Compound  Space group  System  Method  Remark  Result  experimental value
monoclinic ordered In0.25Ga0.75P0.75Sb0.25  Pm  -  GGA-PBEsol  -  elastic-constant Debye temperature TD 324.0 K  -
orthorhombic Hf2ZrIn3  Cmmm  -  r2SCAN+rVV10  doubtful: it includes the strain energy of another functional's geometry  formation energy -0.3 eV atom⁻¹  -
tetragonal ordered MgSe0.4Te0.6  I-4m2  -  PET-OMAD-S (machine-learned potential)  -  elastic constant C44 16.76 GPa; isotropic Poisson ratio (VRH) 0.362; longitudinal sound velocity vl (polycrystalline) 3.864 km/s; S-wave velocity of the polycrystalline material 1.798 km/s; elastic-constant Debye temperature TD 193.4 K  -
orthorhombic BiNbO4  Pbcn  -  PET-OMat-S (machine-learned potential)  without LO-TO splitting  highest-frequency Γ mode without LO–TO splitting 735 1/cm  BiNbO4 (Pnna): highest zone-centre phonon = 894 cm⁻¹ (powder, Raman scattering at room temperature)
tetragonal PdNi3Si2  P4mm  -  GGA-PBEsol  -  formation energy -0.6 eV atom⁻¹  -
hexagonal HfNiP  P-6m2  under biaxial strain of -2.4% in the (0001) plane  r²SCAN  without LO-TO splitting  highest-frequency Γ mode without LO–TO splitting 495 1/cm  -
orthorhombic ordered Cd0.5Zn0.5S0.75Se0.25  Amm2  -  r²SCAN  -  directionally averaged hole effective mass (harmonic mean) 0.370 m_0  -
tetragonal CeFeGe3  I4mm  -  WC  -  calculated Eg 0.0 eV  band gap = 0 eV (a metal, no gap)
trigonal ZrNi2As2  P-3m1  -  DFT-LDA  -  formation energy -0.7 eV atom⁻¹  -
monoclinic Pb5GeTe6  C2/m  -  PET-MAD-S 1.6 (machine-learned potential)  -  polycrystalline shear modulus in the Voigt-Reuss-Hill approximation 21.03 GPa; E_Hill 53.45 GPa; isotropic Poisson ratio (VRH) 0.271; longitudinal sound velocity vl (polycrystalline) 2.950 km/s; S-wave velocity of the polycrystalline material 1.654 km/s; elastic-constant Debye temperature TD 169.6 K  -
SnSi5  I-4m2  -1.5% uniaxial strain along [001]  r²SCAN  -  calculated minimum direct band gap 0.408 eV  -
YInO3  Pnma  -1.6% biaxial strain in the (010) plane  r²SCAN  -  largest In–ligand distance in the first coordination shell 2.246 Å; strain component in the direction normal to (010) 2.345 %  -
Rh2CuAl3  Cmmm  -  HSE  -  V/N 13 Å³/atom  -
tetragonal ordered CdS0.75Se0.25  I4/mmm  under uniaxial strain of -1% in the [100] direction  MACE-MPA-0 (machine-learned potential)  -  strain energy 0.588 meV per atom; uniaxial stress σ (positive in tension) -0.878 GPa  -
tetragonal ordered CdSe0.8Te0.2  I4/m  -  r²SCAN  -  density of states within about 0.4 eV of the Fermi energy 0.294 states/eV per atom; ω_max(Γ) of the simulation cell 160.3 1/cm  -
orthorhombic IrOI2  Immm  -  HSE06+D3(BJ)  -  density of states within about 0.2 eV of the Fermi energy 0.348 states/eV per atom; mean carrier speed at the Fermi energy 5.538 10⁵ m/s  -
trigonal ordered Sc0.5Al0.5N  P3m1  -  GGA-PBEsol  -  lowest zone-centre optic mode frequency (negative when imaginary) 207.2 1/cm; average lattice thermal conductivity at room temperature 69.16 W/(m K); in-plane (⊥ c) lattice thermal conductivity at room temperature 75.08 W/(m K); lattice thermal conductivity parallel to c (300 K) 57.30 W/(m K); direction-averaged lattice contribution to the thermal conductivity at room temperature with every element isotopically pure 69.19 W/(m K)  -
tetragonal ordered In0.5Ga0.25Al0.25As  I-42m  -  r²SCAN  without LO-TO splitting  highest-frequency Γ mode without LO–TO splitting 332 1/cm  -
Hg2Zn3Se4Te  R3m  -  PET-MAD-S 1.6 (machine-learned potential)  -  V/N 26 Å³/atom  -
rhombohedral Ge4C  R3m  under biaxial strain of +1% in the (0001) plane  HSE  -  density of states within about 0.2 eV of the Fermi energy 0.063 states/eV per atom; strain energy 2.320 meV per atom; average in-plane stress (σxx + σyy)/2 (tensile > 0) 1.980 GPa  -
LaCo2PtAl2  Cccm  -  GGA-PBEsol  -  density of states within about 0.4 eV of the Fermi energy 0.840 states/eV per atom; polycrystalline shear modulus in the Voigt-Reuss-Hill approximation 76.92 GPa; E_Hill 195.6 GPa; ω_max(Γ) of the simulation cell 408.6 1/cm; isotropic Poisson ratio (VRH) 0.271; longitudinal sound velocity vl (polycrystalline) 5.284 km/s  -
hexagonal LuCuCd  P6_3/mmc  -  HISS  without LO-TO splitting  highest-frequency Γ mode without LO–TO splitting 173 1/cm  -
rhombohedral Zn3InAlSeS5  R3  -  r²SCAN  -  ω_max(Γ) of the simulation cell 438.4 1/cm; E_mix (ref. Zn3InAlSe6 and Zn3InAlS6, both R3) 1.499 meV per atom  -
Ti6PtSn  Pm-3  -  r²SCAN  -  room-temperature resistivity 123 μΩ cm  -